DFT results

Na2O2 (space group P-62m) by r2SCAN → calculated band gap 2.5 eV
BaHfTeSe2 (space group Pnma, #62) by r2SCAN, of the electrons alone, at long wavelengths → birefringence δ 0.170, index of refraction (n) 3.253
LiHfS2 (space group R-3m, #166) by r2SCAN+rVV10 → volume per atom 17 Å^3/atom
InVSe2 (space group P-6m2) by r2SCAN+rVV10 → volume per atom 22 Å^3/atom
Rh3Ga5 (space group P-1, #2) by r2SCAN+rVV10 → magnetization M 0.0 μ_B/atom
LaRu2GeSi (space group I4mm, #107) by r2SCAN → lowest Γ-point optical vibrational wavenumber 114 cm^-1, ω_max(Γ) without LO-TO splitting 386 cm^-1
Rb3NaGe4 (space group P-4m2) by r2SCAN → calculated band gap 0.1 eV
CaCeSi4 (space group P6/mmm, #191) by phonons alone in PBEsol, at 300 K → electron MFP at 300 K 5.7 nm
LiMg3InAl (space group P4mm, #99) by PBEsol → phonon-limited resistivity along the most conductive direction at 300 K 7.46 μΩ-cm, ratio of the largest to the smallest principal resistivity 1.70, Ziman resistivity ρ_e-ph at T = 77 K 1.45 μΩ-cm, relative temperature coefficient of the electron-phonon resistivity, d(ln ρ)/dT, at 300 K 0.36 % per K, Drude relaxation time at 300 K 10.9 fs, PBEsol plasma energy 7.21 eV
double perovskite Ba2YSbO6 (space group Fm-3m, #225) by r2SCAN, of the electrons alone, at long wavelengths → index of refraction (n) 1.990, birefringence δ 0.000
Ni2BeSi (space group Fm-3m, #225) by phonons alone in PBEsol, at 300 K → electron MFP at 300 K 10.8 nm
Pd2AuH2 (space group I4/mmm, #139) by r2SCAN → volume per atom 10 Å^3/atom
GaSeBr (space group P3m1, #156) by HSE06+D3 → calculated E_g^dir 2.67 eV, mass per unit volume 4.74 g/cm³, energy relative to the most stable decomposition products 15 meV/atom [observed: GaSeBr (phase not stated): density 3.96 g/cm³]
HfTaTc (space group I4mm) by PBEsol with the coupling to phonons → electronic specific heat coefficient γ 5.78 mJ/(mol K²)
KCrSe3 (space group Cmcm, #63) by r2SCAN+rVV10 → magnetization M 0.0 μ_B/atom
rhombohedral YOF by r2SCAN → magnetization M 0.0 μ_B/atom
RbTaO2(OH)2 (space group Pnma, #62) by r2SCAN → formation energy from the elements -2.2 eV per atom
PtZrSe4 (space group R-3m, #166), temperature: 300 by Boltzmann equation in PET-MAD, on a structure that the potential relaxed and DFT didn't → directionally averaged lattice contribution to the thermal conductivity at 300 K (MLFF + BTE) 19.97 W/(m K), κ_ph at 300 K along the most thermally conductive direction, from the BTE using a machine learning potential (MLP) 29.54 W/(m K), min. principal κ_L (300 K, BTE, MLIP) 0.84 W/(m K), max-to-min anisotropy ratio of the phonon thermal conductivity at 300 K from BTE calculations with a machine-learned force field 35.23, mean phonon thermal conductivity κ_ph at 300 K for isotopically pure material (Boltzmann transport, machine-learned force field) 20.82 W/(m K), average phonon linewidth-to-frequency ratio at 300 K from the Boltzmann transport equation with a machine-learned interatomic potential 1.0 %
K2Ge3O7 (space group C2/c, #15) by r2SCAN+rVV10 → formation energy from the elements -1.9 eV per atom
Zn2SbI (space group Pna2_1, #33) by r2SCAN → mass per unit volume 5.07 g/cm³, energy relative to the most stable decomposition products 24 meV/atom, cohesive energy of the solid 1.96 eV per atom
BaSrBiTaO6 (space group P2_1, #4) by a calculation of effective masses (r2SCAN on HSE06's structure, without spin-orbit coupling) → effective hole mass m_h* along the direction of smallest mass 6.40 m_e, maximum eigenvalue of the hole effective-mass tensor 21.72 m_e, splitting between the top two valence bands at the VBM 0.25 eV, minimum CB to CB+1 separation ΔE_min around the CBM 0.11 eV, minimum VB1–VB2 splitting over states near the VBM 0.00 eV, splitting between the spin-up and spin-down conduction band minima 0.00 eV
K4Al3Si3O12Cl (space group P-43n) by r2SCAN → magnetization M 0.0 μ_B/atom
alpha-P3N5 (space group C2/c, #15) by r2SCAN → mass per unit volume 2.74 g/cm³, energy relative to the most stable decomposition products -158 meV/atom, cohesive energy of the solid 4.68 eV per atom [observed: P3N5 (phase not stated): density 2.77 g/cm³ (crystal or theoretical maximum density)]
V2O5 (space group C2/m, #12) by r2SCAN+rVV10, averaged at 300 K → average hole effective mass 4.54 m_e
SrGaI5 (space group I-4) by HSE06 → magnetization M 0.0 μ_B/atom
YBiF6 (space group Amm2) by r2SCAN → hydrostatic piezoelectric coefficient d_h 3.1 pC/N, minimum principal piezoelectric strain coefficient for a field along the polar axis -0.7 pC/N, maximum shear-mode piezoelectric charge coefficient 13.0 pC/N, k²_max (thickness-shear mode) 1.7 %
Sr2Y3As3 (space group I4/mmm, #139) by r2SCAN+rVV10 → mass per unit volume 4.35 g/cm³, cohesive energy of the solid 4.58 eV per atom
BeGeO3 (space group C2/m, #12) by r2SCAN → ε_∞ (r2SCAN) 3.52
Zr3Cd2 (space group I4/mmm, #139) by r2SCAN (remark: the magnetic order is undecided) → magnetization M 0.1 μ_B/atom
Ra3BaPt2 (space group P-4m2, #115) by r2SCAN → formation energy from the elements -0.6 eV per atom
La2MoO6 (space group I-42m, #121) by HSE06 → calculated band gap 5.0 eV [observed: band gap 3.65 eV (powder, absorption edge from reflection spectrum)]
In5Te6Cl3 (space group Pm, #6) by r2SCAN → ε_∞ (r2SCAN) 5.76